First-principles data

| formula | symmetry | system | method | remark | result | observed |
|---|---|---|---|---|---|---|
| ordered Cd$_{0.5}$Hg$_{0.25}$Zn$_{0.25}$Te | P3m1, #156 | bismuth-for-tellurium substitution (next to 3 Hg and 1 Zn), 1 in 16 | DFT-r2SCAN | doubtful: the moment doesn't fit the electron count, so bands are partly filled on this k-mesh | computed gap between filled and empty levels 0.000 eV; computed widest gap near the Fermi level 0.206 eV | - |
| AlIn3N4 | P-43m | - | PET-OMat-S (machine-learned potential) | - | bulk modulus 135 GPa | - |
| ordered Mg$_{0.5}$Zn$_{0.5}$Cl$_{2}$ | C2/m, #12 | - | PET-OMAD-S+D3(BJ) (machine-learned potential) | without LO-TO splitting | top optical phonon 333 cm-1 | - |
| AlY$_{2}$Si$_{2}$ | Immm, #71 | (100) slab, 6.1 Å film | DFT-PBE | - | work function 3.60 eV | - |
| ordered Mg$_{0.5}$Cd$_{0.5}$S$_{0.5}$Te$_{0.5}$ | P3m1, #156 | (11$\bar{2}$0) slab, 4.3 Å film | HSE06@PBE | - | computed smallest direct gap 3.595 eV | - |
| Ni$_{3}$Pd$_{3}$GeSi$_{2}$ | P3, #143 | zinc-for-silicon substitution (next to 3 Ni and 6 Pd), 1 in 6 | AM05 | doubtful: it includes the strain energy of another functional's geometry | substitution energy 1.41 eV | - |
| ordered Cd$_{0.25}$Mg$_{0.25}$Zn$_{0.5}$S$_{0.75}$Se$_{0.25}$ | Cm, #8 | - | DFT-r2SCAN | - | volume 22.5 Å³/atom | - |
| As$_{4}$P | Cm, #8 | antimony-for-arsenic substitution (site 3 of 8), 1 in 24 | PBE+D3(BJ) | - | lattice constant a 13.51 Å; lattice constant b 3.749 Å; lattice constant c 9.216 Å; mean distance from the doped site to its 3 nearest neighbours 2.672 Å; change in volume per atom 1.659 % | - |
| GaP | - | - | DFT-HSE06 | - | computed widest gap near the Fermi level 2.344 eV; computed gap between filled and empty levels 2.344 eV | band gap 2.26 eV (300 K) |
| ordered Sr$_{1.5}$Ca$_{0.5}$HgSn | P$\bar{4}$m2, #115 | - | PET-MAD-S 1.6 (machine-learned potential) | - | bulk modulus 39 GPa | - |
| ScCsCl$_{3}$ | Pm$\bar{3}$m, #221 | - | SCAN | - | energy of formation -2.27 eV/atom | - |
| beta-tin-type InSb | I-4m2 | (100) surface, 5.8 Å film | DFT-PBEsol | - | mean distance to the nearest neighbour 3.046 Å; distance between the film's outermost nuclei 3.597 Å; shortest distance between two atoms 3.046 Å | - |
| C54 TiGe$_{2}$ | Fddd, #70 | (100) slab, 8.7 Å film | DFT-r2SCAN | - | density of states within about 0.2 eV of the Fermi level 0.543 states/eV per atom | - |
| AlGa$_{2}$PAs$_{2}$ | Cm, #8 | (010) slab, 7.9 Å film | DFT-r2SCAN | - | electron affinity 4.05 eV | - |
| ordered Mg$_{0.5}$Zn$_{0.5}$S$_{0.5}$Se$_{0.5}$ | P3m1, #156 | neutral hydrogen interstitial, 36-atom cell | DFT-PBE | - | largest shift of a host atom 0.586 Å | - |
| Sb2S3 | C2/m | sheet, 2 layers | rVV10 | - | computed band gap 1.03 eV | bulk Sb2S3 (orthorhombic): band gap 1.7 eV (0 K, approximate) |